DFT results

## LiAg7 (Fm-3m)
DFT (PBEsol) results
formation energy per atom: -0.07 eV atom⁻¹

## Pb<sub>6</sub>HgZnSe<sub>8</sub> (P2/m, no. 10)
DFT (PBEsol) results
remark: doubtful: it includes the strain energy of another functional's geometry
formation energy per atom: -0.42 eV atom⁻¹

## Ni<sub>5</sub>Ga<sub>3</sub>Sn<sub>2</sub> (Cmcm, no. 63)
DFT (PBE) results
formation energy per atom: -0.32 eV atom⁻¹

## Ba<sub>2</sub>FeO<sub>3</sub> (C2/c, no. 15)
PBE+U results
formation energy per atom: -2.47 eV atom⁻¹

## YScIn<sub>2</sub>O<sub>6</sub> (P-3m1, no. 164)
DFT (PBE) results
formation energy per atom: -2.48 eV atom⁻¹

## SbNbO<sub>4</sub> (Cmmm, no. 65)
SevenNet-0 (machine-learned potential) results
formation energy per atom: -1.92 eV atom⁻¹

## PbGe2SnTe5 (P3m1)
rev-vdW-DF2 results
formation energy per atom: -0.15 eV atom⁻¹

## GeSi3O8 (P312), P312 order with 38% unlike pairs
MACE-MPA-0 (machine-learned potential) results
formation energy per atom: -2.67 eV atom⁻¹

## SrZrC<sub>4</sub> (C2/m, no. 12)
DFT (PBEsol) results
formation energy per atom: 0.02 eV atom⁻¹

## ordered Sn<sub>0.5</sub>Si<sub>0.5</sub>Pb<sub>4</sub> (Cm, no. 8)
PBEsol+D3(BJ) results
formation energy per atom: 0.43 eV atom⁻¹

## BP (P-6m2)
rSCAN results
remark: doubtful: it includes the strain energy of another functional's geometry
formation energy per atom: 0.98 eV atom⁻¹
lab value: BP (F-43m): formation enthalpy = -115 kJ/mol (give or take 0.024, from β-rhombohedral boron and white phosphorus, at 298 K, by fluorine combustion calorimetry)

## ordered LiIn<sub>0.5</sub>Al<sub>0.5</sub> (Fm-3m, no. 225)
PET-MAD-S 1.6 (machine-learned potential) results
formation energy per atom: -0.20 eV atom⁻¹

## WO<sub>3</sub> (P2<sub>1</sub>/c, no. 14)
DFT (PBEsol) results
formation energy per atom: -2.20 eV atom⁻¹
lab value: WO3 (phase not stated): formation enthalpy = -836.8 kJ/mol (298 K, nonstoichiometric compound)

## NbWS<sub>4</sub> (Cm, no. 8)
SCAN results
remark: doubtful: it includes the strain energy of another functional's geometry
formation energy per atom: -0.99 eV atom⁻¹

## calcium titanate-type MgAl<sub>2</sub>O<sub>4</sub>
DFT (PBEsol) results
formation energy per atom: -3.01 eV atom⁻¹
lab value: MgAl2O4 (spinel, Fd-3m): formation enthalpy = -3.43 eV/atom (298 K)

## pyrochlore Lu<sub>2</sub>Zr<sub>2</sub>O<sub>7</sub>
DFT (PBE) results
formation energy per atom: -3.41 eV atom⁻¹

## VAl (P-6m2, no. 187)
LAK results
formation energy per atom: -0.25 eV atom⁻¹

## Ta2NbC3 (Immm)
DFT (PBEsol) results
formation energy per atom: -0.68 eV atom⁻¹

## Ru<sub>2</sub>RhNi (P3m1, no. 156)
DFT (PBE) results
formation energy per atom: 0.04 eV atom⁻¹

## TaSTe (P-6m2, no. 187)
DFT (PBEsol) results
remark: doubtful: it includes the strain energy of another functional's geometry
formation energy per atom: -0.69 eV atom⁻¹

## LiPbSn (P63/mmc)
DFT (PBEsol) results
formation energy per atom: -0.13 eV atom⁻¹

## MoReS<sub>4</sub> (P-3m1, no. 164)
rev-vdW-DF2 results
formation energy per atom: -0.71 eV atom⁻¹

## Ca<sub>4</sub>Mn<sub>6</sub>O<sub>13</sub> (Fmm2, no. 42)
PBE+U results
formation energy per atom: -2.29 eV atom⁻¹

## LiMnF3 (P213)
PW91 results
remark: not the ground state; doubtful: it includes the strain energy of another functional's geometry
formation energy per atom: -2.54 eV atom⁻¹